{"formula": "trigonal Ge3N4", "sg": "P31c, #159", "case": "-0.8% biaxial strain parallel to (0001)", "xc": "r²SCAN", "ε(0)": 9.2, "measured": "Ge3N4 (phase not stated): static permittivity = 6.5 (film)"}
{"formula": "GaAl2P3", "sg": "I-4m2", "case": "+2% biaxial strain in the (100) plane", "xc": "GGA-PBEsol", "remark": "doubtful", "conduction-band effective mass [mₑ]": 0.34}
{"formula": "hexagonal MoWS2Se2", "sg": "P-6m2, #187", "case": "-0.5% biaxial strain parallel to (0001)", "xc": "GFN1-xTB (tight binding)", "strain energy [meV atom⁻¹]": 0.566, "mean in-plane normal stress in the tension-positive convention [GPa]": -0.982}
{"formula": "monoclinic Zn2GeSiN4", "sg": "P2_1, #4", "case": "-1.5% biaxial strain parallel to (001)", "xc": "GGA-PBEsol", "lattice constant a [Å]": 5.265, "lattice parameter b [Å]": 5.026, "c-axis length [Å]": 6.401, "crystal density [g/cm³]": 5.638, "average nearest-neighbor distance [Å]": 1.834, "shortest Ge–neighbor distance in the first coordination shell [Å]": 1.838}
{"formula": "monoclinic Cu3Pt", "sg": "C2/m, #12", "case": "-2.25% (100) biaxial strain, out-of-plane dimension fixed", "xc": "r²SCAN", "DOS within ~0.2 eV of E_F [states/eV per atom]": 0.340, "Fermi-surface average of v_F [10⁵ m/s]": 7.091, "strain energy [meV atom⁻¹]": 19.91, "mean in-plane normal stress in the tension-positive convention [GPa]": -11.46}
{"formula": "orthorhombic Mn2ScLiO4", "sg": "Pmmm, #47", "xc": "GGA-PBE", "magnetic moment per atom [μ_B/atom]": 0.00}
{"formula": "rhombohedral Ti4C3", "sg": "R3m, #160", "case": "ε_[0001] = +1%, uniaxial", "xc": "GGA-PBEsol", "average lateral strain [%]": -0.146}
{"formula": "trigonal WTaTi2N4", "sg": "P3m1, #156", "case": "-1.5% biaxial strain parallel to (0001)", "xc": "GGA-PBEsol", "DOS within ~0.2 eV of E_F [states/eV per atom]": 0.388, "strain energy [meV atom⁻¹]": 11.30, "mean in-plane normal stress in the tension-positive convention [GPa]": -12.21}
{"formula": "rhombohedral Rh2O3", "sg": "R-3c, #167", "case": "-0.75% biaxial strain parallel to (10-10)", "xc": "GGA-PBE", "conduction-band effective mass [mₑ]": 2.41}
{"formula": "hexagonal MoSSe", "sg": "P-6m2, #187", "case": "strained +4.5% in shear between [11-20] and [1-100]", "xc": "PBE+D3(BJ)", "remark": "without LO-TO splitting", "highest-frequency Γ mode without LO–TO splitting [1/cm]": 455, "measured": "MoSSe (P3m1): highest zone-centre phonon = 442 cm⁻¹ (film, 1 layer, 10 K, Raman)"}
{"formula": "orthorhombic MoW2O9", "sg": "Cmmm, #65", "case": "under uniaxial strain of +2% in the [010] direction, other dimensions fixed", "xc": "GGA-PBE", "strain energy [meV atom⁻¹]": 6.657, "uniaxial stress (tension positive) [GPa]": 6.796}
{"formula": "hexagonal Sn2Mn3Ti3", "sg": "P-6m2, #187", "case": "ε_[0001] = +1%, uniaxial", "xc": "SCAN", "remark": "doubtful", "DOS within ~0.2 eV of E_F [states/eV per atom]": 0.705, "spin polarisation in the vicinity of the Fermi level [%]": -54.52, "max. atomic spin moment m_s [μB]": 3.524}